First-principles data

With r2SCAN+D3(BJ), we obtain for WTiMo2Se8 (tungsten titanium molybdenum selenide) in Cm an a-axis length of 26.39 Å, a unit cell dimension b of 3.331 Å and a c lattice constant of 5.805 Å.

With DFT-PBEsol, we obtain for Ti3InN in R-3m an a-axis length of 5.871 Å, a c lattice constant of 7.186 Å, a volumetric mass density of 6.326 g cm⁻³, a mean nearest-neighbor separation of 2.247 Å and an average distance between In and its 12 nearest neighbours of 2.935 Å. In the lab, Ti3InN (cubic, Pm-3m) shows a density of 6.15 g/cm³ (X-ray density).

Calculations on S substituting for Se (next to 3 Be and 1 Mg) in MgBe2Se3 in Cc (16.7% S) with DFT-HSE06 yield an a-axis length of 6.541 Å, a unit cell dimension b of 11.50 Å, a c lattice constant of 6.477 Å, a doped-site bond distance d_avg, averaged over the 4 nearest neighbours of 2.239 Å and a per-atom volume change ΔV/V0 of -2.745 %.

With DFT-r2SCAN, we obtain for intermetallic PtPd5Cu6 in C2/m an a-axis length of 4.218 Å, a unit cell dimension b of 12.66 Å and a c lattice constant of 5.956 Å.

Calculations on HfNb2C3 (hafnium niobium carbide) in P-3m1 with DFT-r2SCAN yield an a-axis length of 3.207 Å and a c lattice constant of 7.838 Å.

Calculations on Al substituting for Mg (AlMg) in PbMgSSe in P-6m2 (doped with 12.5% aluminum, biaxially strained by +1.6% in the ordered crystal's own (0001) plane) with DFT-PBEsol yield an a-axis length of 3.982 Å, a c lattice constant of 13.75 Å, a doped-site bond distance d_avg, averaged over the 7 nearest neighbours of 2.671 Å and a per-atom volume change ΔV/V0 of 0.400 %.

With DFT-r2SCAN, we obtain for Cd substituting for Sn (CdSn) in intermetallic Ti4CoSn in P4/mcc (site fraction 1/4) an a-axis length of 6.215 Å, a c lattice constant of 5.292 Å, a doped-site bond distance d_avg, averaged over the 10 nearest neighbours of 2.847 Å and a per-atom volume change ΔV/V0 of -0.157 %.

Calculations on GeAs2Te4 in R-3m with r2SCAN+rVV10 yield an a-axis length of 4.086 Å and a c lattice constant of 40.27 Å. Experimentally, it has a = 4.083, c = 40.38 Å (trigonal).

With DFT-r2SCAN, we obtain for Bi substituting for Ge (BiGe) in Rh6LaGe3As in P-6m2 (site fraction 1/9) an a-axis length of 7.222 Å, a c lattice constant of 3.922 Å, a doped-site bond distance d_avg, averaged over the 6 nearest neighbours of 2.678 Å and a per-atom volume change ΔV/V0 of 2.229 %.

Calculations on GaAuGeSe4 in C2 with DFT-HSE06 yield an a-axis length of 8.111 Å, a unit cell dimension b of 10.70 Å, a c lattice constant of 5.735 Å, a volumetric mass density of 6.187 g cm⁻³, a mean nearest-neighbor separation of 2.421 Å and an average distance between Ga and its 4 nearest neighbours of 2.435 Å.

With DFT-r2SCAN, we obtain for As substituting for Ge (next to 4 Si) in Sn3Ge2Si7 in Cm (1 in 6) an a-axis length of 13.40 Å, a unit cell dimension b of 4.068 Å, a c lattice constant of 11.52 Å, a doped-site bond distance d_avg, averaged over the 4 nearest neighbours of 2.467 Å and a per-atom volume change ΔV/V0 of -0.007 %.

Calculations on Rb4KI5 in Immm with DFT-HSE06 yield an a-axis length of 5.219 Å, a unit cell dimension b of 7.395 Å and a c lattice constant of 26.12 Å.

Calculations on YSc2In3Te6 (yttrium scandium indium telluride) in C2/m with DFT-r2SCAN yield an a-axis length of 7.449 Å, a unit cell dimension b of 12.89 Å, a c lattice constant of 8.370 Å, a volumetric mass density of 5.578 g cm⁻³, a mean nearest-neighbor separation of 3.071 Å and a cell angle beta (conventional cell) of 107.2 degrees.

With DFT-PBEsol, we obtain for Sr substituting for Mo (SrMo) in layered hexagonal MoMgN2 (site fraction 1/8) an a-axis length of 2.971 Å, a c lattice constant of 10.48 Å, a doped-site bond distance d_avg, averaged over the 6 nearest neighbours of 2.297 Å and a per-atom volume change ΔV/V0 of 4.800 %.

With DFT-r2SCAN, we obtain for Sc5AsTe5 in C2/m an a-axis length of 12.94 Å, a unit cell dimension b of 5.806 Å and a c lattice constant of 8.165 Å.

With DFT-r2SCAN, we obtain for Sc substituting for Ta (ScTa) in NiTa2O6 (nickel tantalum oxide) in P4_2/mnm (site fraction 1/8) an a-axis length of 4.709 Å, a c lattice constant of 9.059 Å, a doped-site bond distance d_avg, averaged over the 6 nearest neighbours of 2.094 Å and a per-atom volume change ΔV/V0 of -1.077 %.

With DFT-r2SCAN, we obtain for Lu substituting for Sc (LuSc) in intermetallic ScNi2Al2 in P4/nmm (site fraction 1/8) an a-axis length of 3.818 Å, a c lattice constant of 10.34 Å, a doped-site bond distance d_avg, averaged over the 16 nearest neighbours of 3.092 Å and a per-atom volume change ΔV/V0 of 0.494 %.

With DFT-r2SCAN, we obtain for intermetallic Hf3RhCo2 in Cmmm an a-axis length of 4.491 Å, a unit cell dimension b of 13.39 Å, a c lattice constant of 3.172 Å, a volumetric mass density of 13.16 g cm⁻³, a mean nearest-neighbor separation of 2.706 Å and a minimum nearest-neighbour distance of 2.688 Å.

With DFT-r2SCAN, we obtain for H substituting for O (HO) (next to 2 Si) in Bi2Si3O9 in P6_3/m (site fraction 1/18) an a-axis length of 6.842 Å, a c lattice constant of 9.555 Å, a doped-site bond distance d_avg, averaged over the 2 nearest neighbours of 1.702 Å and a per-atom volume change ΔV/V0 of 1.023 %.

Calculations on Si substituting for As in LuPtAs in P63/mmc (25% Si) with DFT-r2SCAN yield an a-axis length of 4.202 Å, a c lattice constant of 15.09 Å, a doped-site bond distance d_avg, averaged over the 3 nearest neighbours of 2.430 Å and a per-atom volume change ΔV/V0 of -0.402 %.

Calculations on Hg substituting for Zn (HgZn) in intermetallic Ba3Sr3AgZn2 in P31m (site fraction 1/6) with DFT-PBEsol yield an a-axis length of 8.666 Å, a c lattice constant of 5.242 Å, a doped-site bond distance d_avg, averaged over the 9 nearest neighbours of 3.577 Å and a per-atom volume change ΔV/V0 of 0.396 %.

Calculations on Bi2O2S in Pnnm with DFT-HSE06 yield an a-axis length of 3.914 Å, a unit cell dimension b of 11.93 Å, a c lattice constant of 3.834 Å, a volumetric mass density of 8.947 g cm⁻³, a mean nearest-neighbor separation of 2.351 Å and a minimum nearest-neighbour distance of 2.193 Å. Experiment gives it a = 3.874 Å (X-ray diffraction, on the paper's own axes).

With DFT-PBEsol, we obtain for FeB (iron boride) in Pnma an a-axis length of 5.318 Å, a unit cell dimension b of 2.939 Å, a c lattice constant of 3.958 Å, a volumetric mass density of 7.156 g cm⁻³, a mean nearest-neighbor separation of 1.955 Å and a minimum nearest-neighbour distance of 1.793 Å. When it is measured, a = 5.51, b = 2.95, c = 4.06 Å (powder, room-temperature XRD, on the paper's own axes) and the density is 6.75 g/cm³.

With DFT-r2SCAN, we obtain for Sr substituting for La in LaAuS2 in C2/m (1 in 9) an a-axis length of 7.559 Å, a unit cell dimension b of 4.614 Å, a c lattice constant of 7.063 Å, a doped-site bond distance d_avg, averaged over the 6 nearest neighbours of 3.003 Å and a per-atom volume change ΔV/V0 of -0.164 %.

With DFT-r2SCAN, we obtain for P substituting for N (PN) (site 1 of 2) in Ti8N3O in C2/m (site fraction 1/9) an a-axis length of 9.586 Å, a unit cell dimension b of 6.038 Å, a c lattice constant of 7.102 Å, a doped-site bond distance d_avg, averaged over the 6 nearest neighbours of 2.299 Å and a per-atom volume change ΔV/V0 of 2.954 %.

With DFT-r2SCAN, we obtain for O substituting for S (next to 1 Cd and 3 Mo) in Mo6CdS8 in R-3 (1 in 16) an a-axis length of 9.397 Å, a c lattice constant of 10.70 Å, a doped-site bond distance d_avg, averaged over the 4 nearest neighbours of 2.171 Å and a per-atom volume change ΔV/V0 of -1.806 %.

Calculations on Ti12InSn3 in Pmmm with DFT-r2SCAN yield an a-axis length of 5.229 Å, a unit cell dimension b of 5.229 Å and a c lattice constant of 10.46 Å.

With DFT-r2SCAN, we obtain for intermetallic Ru4RhNi3 in Imm2 an a-axis length of 2.663 Å, a unit cell dimension b of 16.50 Å, a c lattice constant of 4.570 Å, a volumetric mass density of 11.30 g cm⁻³, a mean nearest-neighbor separation of 2.550 Å and an average distance between Rh and its 12 nearest neighbours of 2.629 Å.

Calculations on Ag-site Er in L1₂-ordered Pt3Ag (1/8 substitution) with DFT-PBEsol yield an a-axis length of 3.954 Å, a doped-site bond distance d_avg, averaged over the 12 nearest neighbours of 2.816 Å and a per-atom volume change ΔV/V0 of 1.141 %.

With r2SCAN+D3(BJ), we obtain for I substituting for Se (ISe) in Bi3SbSeTe5 in R3m (site fraction 1/4) an a-axis length of 4.371 Å, a c lattice constant of 61.69 Å, a doped-site bond distance d_avg, averaged over the 3 nearest neighbours of 3.211 Å and a per-atom volume change ΔV/V0 of 2.101 %.

With DFT-r2SCAN, we obtain for Hf substituting for Sr (HfSr) in Sr4YSe5 (strontium yttrium selenide) in I4/m (site fraction 1/16) an a-axis length of 9.633 Å, a c lattice constant of 6.105 Å, a doped-site bond distance d_avg, averaged over the 6 nearest neighbours of 2.879 Å and a per-atom volume change ΔV/V0 of -2.345 %.

Calculations on Mo substituting for Al (MoAl) in B8 AlP (site fraction 1/24) with DFT-r2SCAN yield an a-axis length of 3.606 Å, a c lattice constant of 5.693 Å, a doped-site bond distance d_avg, averaged over the 6 nearest neighbours of 2.544 Å and a per-atom volume change ΔV/V0 of 0.198 %.